Computed values

According to HSE12s, MnIrCoSn (space group F-43m) has a density of states within about 0.2 eV of the Fermi level of 0.358 states/eV per atom, a spin polarisation near the Fermi level of -8.58 %, a shear modulus (Hill average) of 67.34 GPa, a Young's modulus (Hill average) of 174.9 GPa, an elastic constant C11 of 194.9 GPa and an elastic constant C12 of 119.7 GPa. At the HSE06 level, Ca2 Cd1 Co3 (space group R-3m) (moments aligned ↑↑↓) shows a density of states within about 0.2 eV of the Fermi level of 0.443 states/eV per atom, a spin polarisation near the Fermi level of -19.91 % and a largest spin moment on one atom of 1.974 μB. At the SCAN+rVV10 level, C10H8Br2Fe (space group P21) shows a volume of 11 Å³ per atom. Measurements on it find a volume of 11.53 Å³/atom (100 K, diffraction). According to PBEsol, Al4 Ge1 Se10 Zr1 (space group Amm2) has a calculated band gap of 0.0 eV. At the LDA level, S2 Se1 Y4 (space group R-3m) shows a bulk modulus of 86 GPa. At the PET-OMat-S (machine-learned potential) level, Be2 Cd1 Mg1 Te4 (space group P3m1) shows a volume of 29 Å³ per atom. According to RPA@r2SCAN, Ca1 La2 O6 Zr1 (space group R3) has a formation energy of -3.6 eV per atom. At the r2SCAN level, Co1 O4 Pt1 Zn1 (space group Imma) shows a density of states within about 0.4 eV of the Fermi level of 0.358 states/eV per atom, a spin polarisation near the Fermi level of -78.40 % and a largest spin moment on one atom of 2.714 μB.